Computed values

## Nb3Mn2Ag (P4/mmm)
DFT (PBEsol) results
average volume per atom: 15.1 Å³ per atom

## LaFe2Ge2 (I4/mmm)
DFT-LDA results
average volume per atom: 16.3 Å³ per atom

## ZrMn2Ti3Nb3Au3 (Cmm2)
r2SCAN meta-GGA results
average volume per atom: 17.2 Å³ per atom

## TaW5 (Cmmm), uniaxial strain ∥ [001]: -3.6%
vdW-DF3-opt2 results
average volume per atom: 15.9 Å³ per atom

## zinc-blende CdTe (F-43m), uniaxial strain ∥ [110]: +0.8%
bond-order (force field) results
average volume per atom: 34.2 Å³ per atom
expt.: unstrained CdTe (F-43m): volume = 34.01 Å³/atom (diffraction)

## TaRh (P4/mmm)
MS-B86bl results
average volume per atom: 15.5 Å³ per atom

## ScAs3Se4Te2 (Cm)
rVV10 results
average volume per atom: 26.9 Å³ per atom

## double perovskite Ba2CdWO6 (Fm-3m)
DFT (PBEsol) results
average volume per atom: 14.4 Å³ per atom

## LaTaNi2Ge2 (P-3m1)
DFT (PBEsol) results
average volume per atom: 17.2 Å³ per atom

## ordered Ba0.5Sr0.5O (Pbcm), periodic 2/2 multilayer
WC results
average volume per atom: 18.2 Å³ per atom

## YRu2RhB2 (Cmmm)
DFT (PBEsol) results
average volume per atom: 12.8 Å³ per atom

## KLiMg2Bi2 (P4mm)
r2SCAN meta-GGA results
average volume per atom: 31.6 Å³ per atom

## NaHfZrN3 (C2/m)
r2SCAN meta-GGA results
average volume per atom: 12.8 Å³ per atom

## HfNiCuSi2 (I-4m2)
HSE06 hybrid DFT results
average volume per atom: 13.7 Å³ per atom

## L12 ZnPt3
r2SCAN+rVV10 results
average volume per atom: 14.6 Å³ per atom
expt.: volume = 14.75 Å³/atom (diffraction)

## GaIn4As5 (Imm2)
r2SCAN meta-GGA results
average volume per atom: 27.3 Å³ per atom

## MgYAu2 (P6_3/mmc)
r2SCAN meta-GGA results
average volume per atom: 21.1 Å³ per atom

## MgPb2SnS4 (P2/m)
SCAN results
average volume per atom: 23.6 Å³ per atom

## Na2CdSTe (Cm)
r2SCAN meta-GGA results
average volume per atom: 26.4 Å³ per atom

## MoRu2Ni (P-6m2), at p = 3 GPa
r2SCAN meta-GGA results
average volume per atom: 13.3 Å³ per atom

## ordered InAs0.75Sb0.25 (R3m)
r2SCAN meta-GGA results
average volume per atom: 30.1 Å³ per atom

## Sr2MgSe3 (Immm)
LAK results
average volume per atom: 28.2 Å³ per atom

## In7N2P5 (R3m)
r2SCAN+D4 results
average volume per atom: 22.4 Å³ per atom

## PtPdNi2Si2 (P4mm), uniaxial strain ∥ [001]: +0.8%
LAK results
average volume per atom: 13.1 Å³ per atom